Computed values

| crystal | symmetry | case | lab value | method | remark | result |
|---|---|---|---|---|---|---|
| cubic hafnium(IV) nitride | I-43d, #220 | uniaxially strained by +1.2% along [111] | - | GLLB-SC | - | CBM effective mass 0.45 m0 |
| TiHf2NbO8 | C222 | - | - | DFT-PBEsol | doubtful | cell volume per atom 13.1 A^3/atom |
| cadmium mercury zinc selenide (CdHg3Zn4Se8) | P3m1, #156 | -0.8% (10-10) biaxial strain | - | GW (G0W0 from r²SCAN) | - | calculated smallest direct gap 0.536 eV |
| V7Cr intermetallic | I4/mmm, #139 | - | - | MACE-MPA-0 (machine-learned potential) | - | isotropic shear modulus μ (Hill approximation) 38.58 GPa; VRH Young's modulus 109.0 GPa; elastic constant C11 257.4 GPa; elastic constant C12 216.7 GPa; elastic constant C13 151.8 GPa; elastic constant C33 316.5 GPa |
| Ti2Ir5Mn intermetallic | Amm2, #38 | - | - | vdW-DF-cx | doubtful: it includes the strain energy of another functional's geometry | formation energy -0.61 eV/atom |
| Ag2GeO4Pb | I222, #23 | - | - | DFT-r2SCAN | - | cell volume per atom 14.8 A^3/atom |
| YPb3 | Pm-3m | - | a = 4.823 Å (diffraction) | DFT-r2SCAN | - | ρ_calc 10.29 g/cm^3; average nearest-neighbour interatomic distance 3.436 angstrom; length of lattice vector a 4.859 angstrom; average Y-site bond length (12 nearest neighbors) 3.436 angstrom |
| GdFeO3-type lanthanum titanium trioxide | - | - | volume 12.52 Å³/atom (diffraction) | DFT-r2SCAN | - | cell volume per atom 12.3 A^3/atom |
| K2Ta2Se3S | P3m1 | - | - | DD-r²SCANH | - | calculated band gap Eg 1.27 eV |
| Ge2InTe3 | Immm, #71 | +1.5% (001) biaxial strain | - | DFT-r2SCAN | - | electronic DOS in a window of about ±0.2 eV centered on the Fermi energy 0.363 states/eV per atom; energy difference ΔE with respect to the unstrained lattice 3.326 meV/atom; mean in-plane stress σ∥ (positive = tensile) 1.298 GPa |
| AuBSe2 | I-42d, #122 | - | - | SevenNet-l3i5 (machine-learned potential) | - | formation energy 0.10 eV/atom |
| iron iridium selenide (FeIrSe3) | Cmc21, #36 | - | - | DFT-r2SCAN | doubtful: it includes the strain energy of another functional's geometry | formation energy -0.15 eV/atom |